DFT results

Calculations on B20 CoGe in P213 with DFT-PBE yield a lattice constant a of 4.639 Å, a density of 8.756 g/cm³, a mean distance to the nearest neighbour of 2.382 Å and a shortest distance between two atoms of 2.382 Å. In the lab, CoGe (P213) shows a = 4.637 Å (FeSi type (B20)). In the lab, CoGe (Ni3Sn4 type, C2/m) shows a density of 8.24 g/cm³ (pycnometric).
With DFT-PBE, we obtain for TaNb2C3 in P-3m1 a lattice constant a of 3.165 Å and a lattice constant c of 7.759 Å.
Calculations on BeSiAs2 in R3m with DFT-PBEsol yield a lattice constant a of 3.772 Å, a lattice constant c of 18.38 Å, a density of 4.113 g/cm³, a mean distance to the nearest neighbour of 2.266 Å and a mean distance from As to its 4 nearest neighbours of 2.318 Å.
With DFT-PBEsol, we obtain for Mg substituting for In in Y2ScInN4 in C2/m (1 in 4) a lattice constant a of 10.89 Å, a lattice constant b of 3.338 Å, a lattice constant c of 5.802 Å, a mean distance from the doped site to its 6 nearest neighbours of 2.354 Å and a change in volume per atom of -0.659 %.
Calculations on a vanadium substitutional on titanium in TiW7 in P2/m (1 in 4) with DFT-PBE yield a lattice constant a of 2.759 Å, a lattice constant b of 4.484 Å, a lattice constant c of 10.39 Å, a mean distance from the doped site to its 8 nearest neighbours of 2.729 Å and a change in volume per atom of -0.453 %.
With DFT-PBEsol, we obtain for an antimony substitutional on silicon (3-fold site) in Si2CGe in R3m (7.14% Sb) a lattice constant a of 3.508 Å, a lattice constant c of 17.61 Å, a mean distance from the doped site to its 3 nearest neighbours of 2.504 Å and a change in volume per atom of 6.690 %.
With DFT-PBE, we obtain for scheelite-type KO4I a lattice constant a of 5.864 Å and a lattice constant c of 12.97 Å. As measured, it has a = 5.75, c = 12.63 Å (tetragonal).
Calculations on Pb substituting for In (site 1 of 3) in In3GaAlSb5 in Cm (1 in 9) with DFT-PBE yield a lattice constant a of 15.24 Å, a lattice constant b of 4.599 Å, a lattice constant c of 11.24 Å, a mean distance from the doped site to its 4 nearest neighbours of 2.978 Å and a change in volume per atom of 1.252 %.
Calculations on NaLiAl2O4 in C2/m with DFT-PBEsol yield a lattice constant a of 10.23 Å, a lattice constant b of 2.844 Å and a lattice constant c of 4.937 Å.
Calculations on HfZrO4 in P21/m with DFT-PBEsol yield a lattice constant a of 5.153 Å, a lattice constant b of 3.574 Å, a lattice constant c of 7.146 Å and a β of the conventional cell of 90.01 °.
Calculations on ZrWC in P3m1 with DFT-PBEsol yield a lattice constant a of 3.116 Å, a lattice constant c of 5.041 Å, a density of 11.24 g/cm³, a mean distance to the nearest neighbour of 2.180 Å and a shortest distance between two atoms of 2.136 Å.
Calculations on HfFeSi in Pnma with DFT-PBEsol yield a lattice constant a of 6.295 Å, a lattice constant b of 3.947 Å, a lattice constant c of 6.815 Å, a density of 10.29 g/cm³, a mean distance to the nearest neighbour of 2.436 Å and a shortest distance between two atoms of 2.310 Å. Measurements on it find a = 6.325 Å (Guinier powder X-ray diffraction, on the paper's own axes).
With DFT-PBE, we obtain for B2 TaW a lattice constant a of 3.243 Å.
With DFT-PBEsol, we obtain for a (11-20) film of Ti (about 7 Å thick) a lattice constant a of 4.578 Å, a lattice constant b of 5.017 Å, a mean distance to the nearest neighbour of 2.722 Å and a height between the outermost atoms of 5.596 Å.
Calculations on Zr2TaC2N in I4/mmm with DFT-r2SCAN yield a lattice constant a of 3.258 Å, a lattice constant c of 13.73 Å, a density of 9.146 g/cm³, a mean distance to the nearest neighbour of 2.237 Å and a shortest distance between two atoms of 2.193 Å.
With DFT-r2SCAN, we obtain for a hafnium substitutional on tin in Ba2SnTiO6 in Fm-3m (1 in 4) a lattice constant a of 8.138 Å, a mean distance from the doped site to its 6 nearest neighbours of 2.082 Å and a change in volume per atom of 0.220 %.
With DFT-PBE, we obtain for Hf2PbSi in Pmn21 a lattice constant a of 3.999 Å, a lattice constant b of 7.435 Å, a lattice constant c of 5.712 Å, a density of 11.58 g/cm³, a mean distance to the nearest neighbour of 2.743 Å and a shortest distance between two atoms of 2.695 Å.
With PBE+D3(BJ), we obtain for Nb2WMoS8 in P3m1 a lattice constant a of 3.223 Å and a lattice constant c of 23.97 Å.
Calculations on Pd2GeSi in Pmn21 with DFT-PBE yield a lattice constant a of 3.468 Å, a lattice constant b of 5.816 Å, a lattice constant c of 6.272 Å, a density of 8.231 g/cm³, a mean distance to the nearest neighbour of 2.495 Å and a shortest distance between two atoms of 2.451 Å.
With DFT-PBE, we obtain for a zirconium substitutional on niobium in TaNbO5 in Pm (1 in 4) a lattice constant a of 3.888 Å, a lattice constant b of 3.900 Å, a lattice constant c of 6.852 Å, a mean distance from the doped site to its 6 nearest neighbours of 2.103 Å and a change in volume per atom of 1.720 %.
Calculations on a gallium substitutional on zinc (site 1 of 3) in MgZn3O4 in P3m1 (1 in 12) with DFT-PBE yield a lattice constant a of 3.296 Å, a lattice constant c of 10.57 Å, a mean distance from the doped site to its 4 nearest neighbours of 1.920 Å and a change in volume per atom of 0.703 %.
Calculations on ZnSiO3 in R32 with DFT-PBE yield a lattice constant a of 4.970 Å, a lattice constant c of 12.90 Å, a density of 5.109 g/cm³, a mean distance to the nearest neighbour of 1.853 Å and a mean distance from Zn to its 3 nearest neighbours of 1.967 Å. Measurements on ZnSiO3 (amorphous) find a density of 3.86 g/cm³ (glass).
With DFT-PBE, we obtain for a bismuth substitutional on germanium in GeS in R3m (under -3% of biaxial strain in the (0001) plane, 1 in 16) a lattice constant a of 3.684 Å, a lattice constant c of 10.90 Å, a mean distance from the doped site to its 3 nearest neighbours of 2.792 Å and a change in volume per atom of 2.680 %.
Calculations on BiSbTe3 in R3m with PBE+D3(BJ) yield a lattice constant a of 4.320 Å, a lattice constant c of 30.02 Å, a density of 7.327 g/cm³, a mean distance to the nearest neighbour of 3.057 Å and a mean spacing of the layers of 10.01 Å.
With DFT-PBEsol, we obtain for Sn4S5Se3 in Cm a lattice constant a of 12.76 Å, a lattice constant b of 7.550 Å, a lattice constant c of 7.372 Å, a density of 4.955 g/cm³, a mean distance to the nearest neighbour of 2.608 Å and a β of the conventional cell of 124.6 °.
Calculations on a nickel substitutional on silver (site 1 of 2) in LiAg3 in I4/mmm (4.17% Ni) with DFT-PBEsol yield a lattice constant a of 3.933 Å, a lattice constant c of 8.133 Å, a mean distance from the doped site to its 12 nearest neighbours of 2.756 Å and a change in volume per atom of -1.568 %.
With DFT-r2SCAN, we obtain for a cadmium substitutional on aluminum (next to 9 Al and 5 Ru) in Ru2Al3 in I4/mmm (1 in 27) a lattice constant a of 3.078 Å, a lattice constant c of 14.42 Å, a mean distance from the doped site to its 14 nearest neighbours of 2.819 Å and a change in volume per atom of 1.041 %.
Calculations on a (110) film of BaMg2N2 (about 11 Å thick (on the ordered crystal's own axes)) with DFT-PBE yield a lattice constant a of 5.687 Å, a lattice constant b of 6.314 Å, a mean distance to the nearest neighbour of 2.180 Å and a height between the outermost atoms of 9.414 Å.
With DFT-PBE, we obtain for stannite Cu2MnSnS4 in I-42m a lattice constant a of 5.511 Å and a lattice constant c of 10.89 Å. Experimentally, Cu2MnSnS4 (I-42m) has a = 5.52, c = 10.812 Å (295 K, powder XRD).
Calculations on a lanthanum substitutional on barium in BaPd2P2 in P4/mmm (12.5% La) with DFT-PBE yield a lattice constant a of 4.280 Å, a lattice constant c of 5.648 Å, a mean distance from the doped site to its 16 nearest neighbours of 3.405 Å and a change in volume per atom of -1.681 %.
With DFT-PBE, we obtain for a silicon substitutional on aluminum in In2GaAlP4 in P3m1 (1 in 4) a lattice constant a of 4.052 Å, a lattice constant c of 13.24 Å, a mean distance from the doped site to its 4 nearest neighbours of 2.370 Å and a change in volume per atom of -0.261 %.
With DFT-PBE, we obtain for a hafnium substitutional on niobium in TaNbC in P3m1 (16.7% Hf) a lattice constant a of 3.138 Å, a lattice constant c of 5.003 Å, a mean distance from the doped site to its 3 nearest neighbours of 2.264 Å and a change in volume per atom of 1.133 %.